Within DFT (PBEsol), Be3 Cd1 O4 in #6 (on the lattice of Be3ZnO4) (remark: without LO-TO splitting) is found to have a highest optical phonon frequency at Γ of 1051 cm⁻¹.
Within DFT-LDA, Ge7 Si5 in #143 (remark: without LO-TO splitting) is found to have a highest optical phonon frequency at Γ of 474 cm⁻¹.
Ag2 Sn3 in #164 was studied in DFT (PBE) (remark: without LO-TO splitting), where its highest optical phonon frequency at Γ equals 121 cm⁻¹.
Within DFT (PBEsol), O6 Sc2 Sr1 Ti1 in #155 (remark: without LO-TO splitting) is found to have a highest optical phonon frequency at Γ of 747 cm⁻¹.
MoReC2S2 in P2/m was studied in SevenNet-l3i5 (machine-learned potential) (remark: without LO-TO splitting), where its highest optical phonon frequency at Γ equals 859 cm⁻¹.
Within PET-OMat-S (machine-learned potential), Ge4 Hg1 S5 in #139 (remark: without LO-TO splitting) is found to have a highest optical phonon frequency at Γ of 261 cm⁻¹.
Al2 Ru1 in #139 (-1.5% uniaxial strain along [100], other dimensions held) was studied in DFT (PBE) (remark: without LO-TO splitting), where its highest optical phonon frequency at Γ equals 444 cm⁻¹.
Al1 N2 Y1 in #166 (on the lattice of ScAlN2) was studied in DFT (PBE) (remark: without LO-TO splitting), where its highest optical phonon frequency at Γ equals 724 cm⁻¹.
As1 Br1 Cd2 in #156 (on the lattice of Cd2AsCl) was studied in SevenNet-0 (machine-learned potential) (remark: without LO-TO splitting), where its highest optical phonon frequency at Γ equals 204 cm⁻¹.
Within MACE-MPA-0 (machine-learned potential), Ba2NbSnO6 in P4/mmm (remark: without LO-TO splitting) is found to have a highest optical phonon frequency at Γ of 497 cm⁻¹.
orthorhombic BaTiO3 (+1% biaxial strain in the (001) plane) was studied in DFT (PBE) (remark: without LO-TO splitting), where its highest optical phonon frequency at Γ equals 546 cm⁻¹. As measured, unstrained BaTiO3 (Amm2) has a highest zone-centre phonon of 532 cm⁻¹ (Raman scattering).
Within CHGNet 0.3.0 (machine-learned potential), Mn1 Zn1 in #221 (remark: without LO-TO splitting) is found to have a highest optical phonon frequency at Γ of 188 cm⁻¹.
Within DFT-LDA, Al3 In1 in #139 (-2% biaxial strain in the (001) plane) (remark: doubtful: the k-mesh, or the interpolation on it, may be too coarse; without LO-TO splitting) is found to have a highest optical phonon frequency at Γ of 241 cm⁻¹.
N1 V1 in #186 was studied in DFT (r2SCAN) (remark: without LO-TO splitting), where its highest optical phonon frequency at Γ equals 643 cm⁻¹.
Within DFT (PBEsol), wurtzite BeO in #186 (-0.5% biaxial strain in the (0001) plane) (remark: without LO-TO splitting) is found to have a highest optical phonon frequency at Γ of 878 cm⁻¹. As measured, unstrained BeO (bromellite, P63mc) has a highest zone-centre phonon of 1097 cm⁻¹ (Raman).
Within PET-OMAD-S+D3(BJ) (machine-learned potential), Al2 Ga1 N4 Y1 in #111 (on the lattice of ScGaAl2N4) (remark: without LO-TO splitting) is found to have a highest optical phonon frequency at Γ of 743 cm⁻¹.
rhombohedral Sb in #166 (-2.4% biaxial strain in the (0001) plane) was studied in DFT (PBEsol) (remark: without LO-TO splitting), where its highest optical phonon frequency at Γ equals 134 cm⁻¹. In experiments on unstrained Sb (R-3m), the highest zone-centre phonon is 155.8 cm⁻¹ (single crystal, 7 K, femtosecond pump-probe reflectivity).
Hf1 N2 V1 in #187 was studied in DFT (PBEsol) (remark: without LO-TO splitting), where its highest optical phonon frequency at Γ equals 663 cm⁻¹.
Cs5 I6 Rb1 in #10 was studied in WC (remark: without LO-TO splitting), where its highest optical phonon frequency at Γ equals 79 cm⁻¹.
Within DFT (PBEsol), rock-salt HfN in Fm-3m (at 3 GPa) (remark: without LO-TO splitting) is found to have a highest optical phonon frequency at Γ of 514 cm⁻¹.
Within MACE-MPA-0 (machine-learned potential), La1 Lu2 O6 Y1 in #123 (remark: without LO-TO splitting) is found to have a highest optical phonon frequency at Γ of 787 cm⁻¹.
Within DFT (r2SCAN), Al1 Cu2 In1 O4 in #164 (remark: without LO-TO splitting) is found to have a highest optical phonon frequency at Γ of 762 cm⁻¹.
Ba1 Cl1 F1 in #129 (-0.5% biaxial strain in the (100) plane) was studied in DFT (PBEsol) (remark: without LO-TO splitting), where its highest optical phonon frequency at Γ equals 285 cm⁻¹.
Within DFT-LDA, 2H-WSe2 (+3% uniaxial strain along [11-20]) (remark: without LO-TO splitting) is found to have a highest optical phonon frequency at Γ of 307 cm⁻¹. Experimentally, unstrained WSe2 (P63/mmc) has a highest zone-centre phonon of 310 cm⁻¹ (resonant Raman scattering).
FePtNi6 in P4/mmm was studied in PET-OMat-S (machine-learned potential) (remark: without LO-TO splitting), where its highest optical phonon frequency at Γ equals 273 cm⁻¹.
B3NP2 in Imm2 (+3% biaxial strain in the (100) plane) was studied in DFT (PBEsol) (remark: without LO-TO splitting), where its highest optical phonon frequency at Γ equals 881 cm⁻¹.
alpha-WO3 in #130 was studied in DFT (r2SCAN) (remark: without LO-TO splitting), where its highest optical phonon frequency at Γ equals 1078 cm⁻¹.
S5 Se3 Zn8 in #156 was studied in MACE-MPA-0 (machine-learned potential) (remark: without LO-TO splitting), where its highest optical phonon frequency at Γ equals 308 cm⁻¹.
Within DFT (PBE), Mg1 O4 Zn3 in #38 (-3% uniaxial strain along [010], other dimensions held) (remark: without LO-TO splitting) is found to have a highest optical phonon frequency at Γ of 579 cm⁻¹.
Within SevenNet-0+D3(BJ) (machine-learned potential), Bi3 O7 P1 in #2 (remark: without LO-TO splitting) is found to have a highest optical phonon frequency at Γ of 798 cm⁻¹.
Within GFN1-xTB (tight binding), Al1 Ga2 In3 P6 in #157 (remark: without LO-TO splitting) is found to have a highest optical phonon frequency at Γ of 383 cm⁻¹.
Sb2Te3 in R-3m (-2% biaxial strain in the (0001) plane) was studied in PBE+D3(BJ) (remark: without LO-TO splitting), where its highest optical phonon frequency at Γ equals 175 cm⁻¹. Experiment gives unstrained Sb2Te3 (rhombohedral, R-3m) a highest zone-centre phonon of 165 cm⁻¹ (Raman spectroscopy).